First-principles data

| compound | space group | case | functional | remark | result | measured |
|---|---|---|---|---|---|---|
| Sc4IrCu3 | P4/mmm, no. 123 | - | MACE-MPA-0 (machine-learned potential) | - | incompressibility 95 GPa | - |
| K2ZrTaO6 | Fm-3m, no. 225 | - | PBEsol | - | incompressibility 167 GPa | - |
| Sr2PtO4 | Cmmm | - | HSE06 | - | computed lowest direct band-gap energy E_dir 2.781 eV | - |
| C7H8Cl2O4 | C2, no. 5 | - | r2SCAN0 | - | computed lowest direct band-gap energy E_dir 6.425 eV | - |
| Rh3NiAl4 | P4/mmm | - | PBEsol | without LO-TO splitting | highest phonon wavenumber at q = 0 (without LO–TO splitting) 413 cm^-1 | - |
| Cu9In2Ge | P4/mmm, no. 123 | - | LDA | - | average volume per atom 13 Å³ per atom | - |
| PdSe | R-3m, no. 166 | same cell size and shape as PtSe | HSE06 | - | density of states N(E) averaged over approximately E_F ± 0.2 eV 0.435 states/eV per atom; mean Fermi velocity ⟨v_F⟩ 7.825 10⁵ m/s | - |
| KVSe2O8 | C2/m, no. 12 | - | r²SCAN | - | highest spin moment of any atom 1.821 μ_B | - |
| CaAuBi | P63/mmc, no. 194 | - | rev-vdW-DF2 | - | average volume per atom 28 Å³ per atom | CaAuBi (F-43m): volume 26.80 Å³/atom (diffraction) |
| YFe2C6 | P-31m, no. 162 | - | PBEsol+DMFT | doubtful: the cell's symmetry or starting geometry may have kept it from a lower structure | max. long-lived d moment (PM state) 0.547 μ_B; largest equal-time local magnetic moment of any d shell 1.840 μ_B | - |
| CsCl-type InY | - | - | rev-vdW-DF2 | - | elastic stiffness constant C44 46.16 GPa; VRH Poisson's ratio 0.340 | - |
| MgSc2ZrO6 | R3, no. 146 | - | SCAN | - | electron effective mass m* 2.06 mₑ | - |
| BeO | P42/mnm, no. 136 | under uniaxial strain of -3% in the [100] direction | HSE06 | doubtful: two programs disagree under PBEsol | directionally averaged hole effective mass (harmonic mean) 1.569 mₑ | - |
| V4N3 | I4/mmm | on the lattice of Nb4N3 | PBEsol | - | density of states N(E) averaged over approximately E_F ± 0.2 eV 0.972 states/eV per atom | - |
| Ni5LiP | P4/mmm, no. 123 | under uniaxial strain of +1.5% in the [110] direction | PBEsol | - | computed electronic band gap 0.0 eV | - |
| Li3NbS2Se2 | Cmm2, no. 35 | under biaxial strain of +1.6% in the (100) plane | SCAN | doubtful | directionally averaged hole effective mass (harmonic mean) 1.936 mₑ | - |
| ErZrCo2 | P4/mmm, no. 123 | - | PBEsol | - | average volume per atom 16 Å³ per atom | - |
| Ti3Ni4 | I4/mmm | - | OFR2 | doubtful: it includes the strain energy of another functional's geometry | formation energy per atom -0.3 eV per atom | - |
| ScKSnS4 | Imma | - | r²SCAN | doubtful | directionally averaged hole effective mass (harmonic mean) 1.478 mₑ | - |
| Mg4TiSnO8 | P-1, no. 2 | under biaxial strain of -1.5% in the (001) plane | r²SCAN | - | lattice parameter along the a axis 5.610 angstrom; cell length b 5.914 angstrom; cell parameter along the c axis 6.054 angstrom; mass density 3.913 g/cc; mean NN distance 1.943 angstrom; shortest O–neighbor distance in the first coordination shell 1.932 angstrom | - |
| TaNb2WCo8 | P3m1, no. 156 | - | r²SCAN | - | incompressibility 273 GPa | - |
| Nb2RuAg3 | P63/mmc | - | PET-OMat-S (machine-learned potential) | - | G_Hill 40.36 GPa; Hill-averaged Young's modulus 110.8 GPa; elastic stiffness constant C11 229.1 GPa; elastic stiffness constant C12 166.1 GPa; elastic stiffness constant C13 85.67 GPa; elastic stiffness constant C33 195.6 GPa | - |
| BaAlAsPO8 | P3m1, no. 156 | - | PBEsol | - | density of states N(E) averaged over approximately E_F ± 0.4 eV 0.531 states/eV per atom | - |
| 6H-SiC | - | initially P63mc, polymorph 1 | TPSS | doubtful: it includes the strain energy of another functional's geometry | total-energy difference E − E_R3m -0.28 meV per atom | - |